{"compound": "rock-salt CsCl", "space_group": "Fm-3m", "experimental value": "volume 43.24 Å³/atom (diffraction)", "method": "LDA", "volume [Å^3/atom]": 38}
{"compound": "rhombohedral MgSiO3", "space_group": "R-3c", "method": "mBJ", "remark": "doubtful", "hole effective mass (harmonic mean over directions) [m₀]": 3.294}
{"compound": "β-CuCl", "experimental value": "CuCl (zinc blende, F-43m): electron mass 0.42 m_e", "method": "PBE", "average electron effective mass [m₀]": 0.22}
{"compound": "B1 ScS", "system": "under biaxial strain of +3% in the (111) plane", "method": "PBEsol", "ρλ perpendicular to the c-axis [10⁻¹⁶ Ω m²]": 9.059, "c-axis resistivity scaling figure of merit (ρ_0λ) [10⁻¹⁶ Ω m²]": 8.909, "energy relative to the unstrained structure [meV/atom]": 14.55, "average in-plane stress (tensile positive) [GPa]": 4.411}
{"compound": "Pt", "space_group": "Fm-3m", "system": "at 20 GPa", "experimental value": "Pt (face-centered cubic, Fm-3m) at ambient pressure: resistivity 10.6 μΩ cm", "method": "r2SCAN", "electron-phonon resistivity at 300 K [μΩ-cm]": 7}
{"compound": "cubic Al", "space_group": "Fm-3m", "experimental value": "bulk modulus 72 GPa (298 K)", "method": "PET-OMAD-S (machine-learned potential)", "bulk elastic modulus [GPa]": 82}
{"compound": "rhombohedral InGaN2", "space_group": "R3m", "system": "+2.4% uniaxial deformation along [0001]", "method": "LDA", "volume [Å^3/atom]": 13}
{"compound": "NaYS2", "space_group": "R-3m", "method": "PBEsol", "G_VRH [GPa]": 31.82, "isotropic Young's modulus in the Voigt–Reuss–Hill (VRH) scheme [GPa]": 78.40, "second-order elastic constant C11 [GPa]": 111.2, "second-order elastic constant C12 [GPa]": 29.10, "second-order elastic constant C13 [GPa]": 25.29}